First-principles data

compound & symmetry & system & measured & functional & remark & result \\
\hline
NiSe & No. 131 & - & - & GGA-PBEsol & without LO-TO splitting & highest-frequency Γ mode without LO–TO splitting 318 cm-1 \\
alpha-AlF$_3$ & - & on the lattice of GaF3 & - & GGA-PBEsol & - & Voigt–Reuss–Hill shear modulus 59.72 GPa; VRH Young's modulus 93.37 GPa; C$_{11}$ 84.14 GPa; C$_{12}$ -54.45 GPa; C$_{13}$ 10.57 GPa \\
As$_4$Ga$_3$AlN$_8$ & No. 156 & - & - & PET-OMat-S (machine-learned potential) & without LO-TO splitting & highest-frequency Γ mode without LO–TO splitting 696 cm-1 \\
PbSi$_2$Ge$_3$ & No. 156 & +0.75% biaxial strain in the (0001) plane & - & GGA-PBE & - & theoretical band gap 0.00 eV \\
SbVS$_4$ & No. 156 & - & - & SCAN & - & magnetic moment 0.18 Bohr magnetons per atom \\
Sn$_3$Ge$_2$C$_9$ & No. 160 & at 1.5 GPa & - & LAK & - & electronic density of states near the Fermi level (within about 0.4 eV) 0.109 states/eV per atom \\
OsFeLi$_4$O$_6$ & No. 5 & - & - & r2SCAN meta-GGA & - & largest on-site spin moment 4.050 μ_B \\
Mo$_6$WNb & No. 47 & +1.2% uniaxial strain along [100] & - & MACE-MPA-0 (machine-learned potential) & - & energy difference ΔE with respect to the unstrained lattice 3.095 meV/atom; uniaxial stress σ (positive in tension) 5.141 GPa \\
MoW$_4$ & No. 12 & +2.4% biaxial strain in the (100) plane, other dimensions held & - & GGA-PBEsol & - & electronic density of states near the Fermi level (within about 0.2 eV) 0.501 states/eV per atom; energy difference ΔE with respect to the unstrained lattice 37.97 meV/atom; ⟨σ$_∥$⟩ (tension positive) 15.54 GPa \\
HfSnVSe$_6$ & No. 156 & on the lattice of VSnPtSe6 & - & rev-vdW-DF2 & - & electronic density of states near the Fermi level (within about 0.2 eV) 0.370 states/eV per atom; DOS spin polarization near E$_F$ 68.48 %; largest on-site spin moment 1.376 μ_B \\
Co$_3$IrGeSi$_3$ & No. 146 & at 2.5 GPa & - & GGA-PBEsol & - & lowest zone-center optical phonon frequency (negative if imaginary) 143.7 cm-1 \\
Al$_2$ScN$_3$ & No. 186 & - & - & GGA-PBEsol & - & ε$_s$ 10.8 \\
MoW$_3$ & No. 166 & +1.2% biaxial strain in the (11-20) plane & - & r2SCAN meta-GGA & - & lattice parameter c 2.783 angstrom; density 16.66 g/cc; ⟨d$_{NN}$⟩ 2.736 angstrom; shortest Mo nearest-neighbour distance 2.736 angstrom; longest Mo–X distance (X = first-shell neighbor) 2.783 angstrom; out-of-plane strain normal to (11$\bar{2}$0) -0.973 % \\
CaZrO3 & P3m1 & - & - & HSE06@PBE & - & theoretical min. direct gap 5.614 eV \\
AlMn$_2$CrN & No. 123 & on the lattice of CrMn2GaN & - & DFT-LDA & - & electronic density of states near the Fermi level (within about 0.2 eV) 0.964 states/eV per atom; DOS spin polarization near E$_F$ 6.78 %; largest on-site spin moment 0.950 μ_B \\
stishovite (SiO2) & P42/mnm & +2.4% uniaxial strain along [110] & - & GGA-PBE & - & energy difference ΔE with respect to the unstrained lattice 6.471 meV/atom; uniaxial stress σ (positive in tension) 10.84 GPa \\
NbTaLi$_2$O$_6$ & No. 148 & +2.4% biaxial strain in the (0001) plane, other dimensions held & - & GGA-PBEsol & - & energy difference ΔE with respect to the unstrained lattice 10.66 meV/atom; ⟨σ$_∥$⟩ (tension positive) 6.817 GPa \\
Co2Rh & I4/mcm & - & - & GGA-PBE & - & magnetic moment 1.34 Bohr magnetons per atom \\
Ni$_4$GeSi$_3$ & No. 6 & - & - & MACE-MPA-0 (machine-learned potential) & - & formation enthalpy -0.46 eV per atom \\
ScSb$_3$SeTe$_5$ & No. 8 & - & - & MACE-MPA-0+D3(BJ) (machine-learned potential) & doubtful: it relaxed to a cell whose proportions differ from the given one's by over 8%; without LO-TO splitting & highest-frequency Γ mode without LO–TO splitting 191 cm-1 \\
CsScFeF6 & Imma & - & - & PBE+U & - & atomic volume 17.9 A^3/atom \\
VTaO$_5$ & No. 65 & at 1.5 GPa & VTaO5 (Pnma) at ambient pressure: volume = 16.19 Å³/atom (diffraction) & CHGNet 0.3.0 (machine-learned potential) & - & atomic volume 17.5 A^3/atom \\
MoReO$_6$ & No. 123 & - & - & GGA-PBE & - & atomic volume 13.7 A^3/atom \\
Rh$_3$EuGe$_2$ & No. 74 & - & - & PBE+U & - & a-axis lattice constant 7.439 angstrom; b-axis lattice constant 9.980 angstrom; lattice parameter c 5.760 angstrom \\